Simulation summary

chalcopyrite magnesium silicon arsenide, biaxial ε∥ = -1.5%, (100) plane
functional: SevenNet-0 (machine-learned potential)
ΔE vs. the undeformed cell: 2.180 meV/atom
average of the two in-plane principal stresses (tension taken as positive): -0.964 GPa

PdSiSe3 (C2/m), -2% uniaxial strain along [100]
functional: r2SCAN+rVV10
directionally averaged hole effective mass (harmonic mean): 0.948 m₀

C4Cl4S3 (No. 2), pressurized to 3 GPa
functional: EV93
calculated minimum direct band gap: 2.031 eV

NbNi7 (Fm-3m)
functional: DFT (PBEsol)
mass density: 9.365 g/cc
mean nearest-neighbor separation: 2.509 Å
length of lattice vector a: 7.096 Å
average distance from the Ni site to its 12 nearest neighbors: 2.509 Å

Zn3STe2 (Imm2)
functional: r2SCANh
calculated minimum direct band gap: 2.119 eV

CsInCdCl6 (P312)
functional: PBEsol+D3(BJ)
calculated E_gap: 3.7 eV

Pd2In3 (No. 164), (10-10) in-plane biaxial strain of -3%, no out-of-plane cell relaxation
functional: DFT (PBEsol)
D(E) averaged from about 0.2 eV below to about 0.2 eV above EF: 0.270 states/eV per atom
average of the two in-plane principal stresses (tension taken as positive): -9.217 GPa

magnesium selenide (No. 166)
functional: DFT (LDA)
electron effective mass: 0.23 m₀

C6H9N3S2 (No. 4), pressurized to 1.5 GPa
functional: PBEsol+D3(BJ)
electron effective mass: 1.93 m₀

AlB3N4 (No. 38)
functional: N12
volume per atom: 7 Å³/atom

CSe (No. 62)
functional: rev-vdW-DF2
directionally averaged hole effective mass (harmonic mean): 1.856 m₀

C12H10Cl2ZnN2O4 (No. 2), [100] axis strained uniaxially by -1.5%
functional: r2SCAN+D3(BJ)
electron effective mass: 2.39 m₀

V3MnO8 (No. 8)
functional: DFT (r2SCAN)
volume per atom: 11 Å³/atom

Hf3Pd2Al3 (No. 189), [1-100] axis strained uniaxially by -3%
functional: LDA+SOC
D(E) averaged from about 0.2 eV below to about 0.2 eV above EF: 0.573 states/eV per atom

Mn5Os (No. 38)
functional: MACE-MPA-0 (machine-learned potential)
volume per atom: 12 Å³/atom

CuAl3P2Te2 (No. 115)
functional: MACE-MPA-0 (machine-learned potential)
remark: without LO-TO splitting
top zone-centre optical mode: 378 cm^-1

V2TaIr9 (No. 123)
functional: DFT (PBEsol)
calculated E_gap: 0.0 eV

Fe5Sn (No. 164), biaxial ε∥ = -4.5%, (0001) plane
functional: DFT (PBEsol)
D(E) averaged from about 0.2 eV below to about 0.2 eV above EF: 0.747 states/eV per atom
degree of spin polarisation around EF: -28.09 %
largest local spin magnetic moment μ_spin: 2.345 μB
average of the two in-plane principal stresses (tension taken as positive): -18.70 GPa

Pb2Mg6Se4Te3S (Fmm2), -2% biaxial strain in the (001) plane
functional: GLLB-SC
calculated minimum direct band gap: 2.690 eV

InAl4PSb4 (No. 82), pressurized to 1.5 GPa
functional: GW (G0W0 from HSE06)
calculated E_gap: 1.8 eV

Ti2P2O9 (P21/c), -0.8% uniaxial strain along [010]
functional: hybrid DFT (HSE06)
volume per atom: 15 Å³/atom
measured: unstrained Ti2P2O9 (P-1): volume = 14.88 Å³/atom (diffraction)

Al6C3N2 (No. 166), uniaxial ε_[1-100] = +1%, ε⊥ = 0
functional: DFT (PBEsol)
ΔE vs. the undeformed cell: 0.990 meV/atom
uniaxial stress σ (positive in tension): 2.853 GPa

ZrMoSe4 (No. 10)
functional: r2SCAN+rVV10
mass density: 6.171 g/cc
mean nearest-neighbor separation: 2.593 Å
length of lattice vector a: 6.151 Å
b-axis length: 3.549 Å
lattice parameter c: 6.200 Å
angle β between the conventional lattice vectors a and c: 90.06 degrees

Sn3PtS8 (No. 164)
functional: HSE06+D3(BJ)
calculated minimum direct band gap: 2.350 eV

C18H14O2Se2 (No. 2), pressurized to 2 GPa
functional: r2SCAN+D3(BJ)
length of lattice vector a: 3.658 Å
b-axis length: 9.747 Å
lattice parameter c: 10.29 Å
mass density: 2.052 g/cc
mean nearest-neighbor separation: 1.172 Å
shortest Se–neighbor distance in the first coordination shell: 1.863 Å

AsNi2GaO6 (No. 146)
functional: MACE-MPA-0 (machine-learned potential)
bulk modulus B: 199 GPa

KRb5Ag2Br4 (No. 12)
functional: hybrid DFT (HSE06)
length of lattice vector a: 8.639 Å
b-axis length: 15.11 Å
lattice parameter c: 8.637 Å
mass density: 3.138 g/cc
mean nearest-neighbor separation: 3.465 Å
angle β between the conventional lattice vectors a and c: 109.9 degrees

CoNi5In2 (I4/mmm)
functional: HISS
remark: doubtful: the cell isn't fully relaxed
elastic stiffness constant C13: 94.50 GPa
elastic stiffness constant C33: 131.3 GPa
elastic stiffness constant C44: 79.26 GPa
largest local spin magnetic moment μ_spin: 1.999 μB
Poisson's ratio from the Hill-averaged bulk and shear moduli: 0.327
polycrystalline longitudinal sound velocity: 4.335 km s⁻¹

Ru3Rh2NiAl2 (No. 123)
functional: DFT (PBEsol)
D(E) averaged from about 0.2 eV below to about 0.2 eV above EF: 0.861 states/eV per atom

La7YO12 (Pm), at 3 GPa
functional: WC
calculated E_gap: 2.2 eV

RbHg2AlTe4 (I222)
functional: DFT (r2SCAN)
electron effective mass: 0.24 m₀

FeNi9Zn2 (No. 123), biaxial ε∥ = -2%, (001) plane
functional: GAM
total magnetic moment per atom: 0.6 μB/atom